DFT results

Calculations on K2PbSiTe4 [C2/m] (+0.75% biaxial strain in the (001) plane) with GGA-PBE yield an average volume per atom of 35 Å³/atom. With non-SCC DFTB (tight binding), we obtain for SiO2 [P6322] (+1.2% biaxial strain in the (0001) plane) an average volume per atom of 15 Å³/atom. When unstrained SiO2 (P3221) is measured, the volume is 12.56 Å³/atom (diffraction). With GGA-PBE, we obtain for rhombohedral ordered ZnSn₀.₅Ge₀.₅O₃ [R3, #146] (+3% (0001) biaxial strain) an average volume per atom of 11 Å³/atom. Calculations on tetragonal Ge1 In1 [I4̄m2, #119] with GGA-PBEsol (remark: without LO-TO splitting) yield a highest-frequency Γ mode without LO–TO splitting of 153 cm^-1. With GGA-PBEsol, we obtain for hexagonal In1 N1 [P6₃/mmc, #194] an average volume per atom of 13 Å³/atom. Measurements on In1 N1 (P63mc) find a volume of 15.39 Å³/atom (diffraction). With GFN1-xTB (tight binding), we obtain for trigonal ordered Si₀.₅Ge₀.₅ [P3m1, #156] (uniaxial strain ε = -1% along [0001]) a strain energy of 0.906 meV atom⁻¹ and an axial stress under uniaxial loading (tensile positive) of -1.256 GPa. Calculations on Pd3TeSe5 [P3m1] with PBE+D3(BJ) yield a ΔH_f of -0.3 eV per atom. With MACE-MPA-0 (machine-learned potential), we obtain for orthorhombic C2 Ti1 W1 [Pmm2, #25] a lowest zone-center optical phonon frequency (negative if imaginary) of 161.2 cm^-1. Calculations on Ni2P [P-62m] (-3.6% uniaxial strain along [0001], other dimensions held) with r²SCAN (remark: doubtful) yield a strain energy of 12.12 meV atom⁻¹. With GLLB-SC, we obtain for cubic CsSnBr₃ [Pm3̄m, #221] (+1.2% (111) biaxial strain) a theoretical bandgap energy of 0.7 eV. With DFT-LDA, we obtain for rhombohedral Ag2 O6 Si1 Te1 [R3, #146] (+2.4% (0001) biaxial strain) a lattice parameter a of 5.087 Å, a cell length c of 16.16 Å, a mass density of 6.429 g cm⁻³, a nearest-neighbor distance averaged over all atoms of 1.929 Å, a smallest first-neighbour distance of silicon of 1.803 Å and a longest Si–neighbour distance in the first coordination sphere of 1.831 Å. With SCAN, we obtain for tetragonal Cl1 P2 S4 Sc1 [P4/mmm, #123] a density of electronic states g(E) within roughly 0.2 eV on either side of the Fermi level of 0.263 states/eV per atom. Calculations on tetragonal Fe1 Mn1 Pt6 [P4/mmm, #123] with WC yield a magnetic moment per atom of 1.1 μB/atom. With RPBE, we obtain for trigonal Cu3 P1 [P3̄m1, #164] a density of electronic states g(E) within roughly 0.2 eV on either side of the Fermi level of 0.250 states/eV per atom. With GW (G₀W₀@PBEsol), we obtain for monoclinic ordered In₀.₆Al₀.₄P₀.₈Sb₀.₂ [Cm, #8] a theoretical minimum direct band gap of 1.386 eV. With r²SCAN, we obtain for an isolated sheet of ordered Ge₀.₅Sn₀.₅SSe a theoretical bandgap energy of 0.7 eV. With HSE, we obtain for an isolated sheet of C (strained +2% along both in-plane axes) a theoretical bandgap energy of 0.0 eV. With r²SCAN, we obtain for tetragonal ordered SrHf₀.₅Ti₀.₅O₃ [P4/mmm, #123] (under an applied pressure of 12 GPa) (remark: doubtful) an orientationally averaged effective hole mass (harmonic average) of 1.188 m_0. Calculations on InGaP2 [P3m1] (+2% uniaxial strain along [0001]) with GFN1-xTB (tight binding) yield an average volume per atom of 24 Å³/atom. Calculations on CaSrTi2O6 [P4/mmm] with PET-OMAD-S (machine-learned potential) yield an average volume per atom of 12 Å³/atom. With GGA-PBE, we obtain for orthorhombic ordered Ba₀.₅Sr₀.₅F₂ [Imma, #74] a ΔH_f of -3.9 eV per atom. Calculations on trigonal Al1 Ga2 N3 [P3m1, #156] (uniaxial strain ε = -1.5% along [112̄0]) with GGA-PBE yield an orientationally averaged effective hole mass (harmonic average) of 0.497 m_0. Calculations on ilmenite-type LiNbO₃ [R3̄, #148] with vdW-DF-cx yield an orientationally averaged effective hole mass (harmonic average) of 1.769 m_0. With GGA-PBE, we obtain for tetragonal Al1 Ga1 N3 Sc1 [I4mm, #107] (-2% (001) biaxial strain) (remark: doubtful) an electron band mass of 0.23 m_0.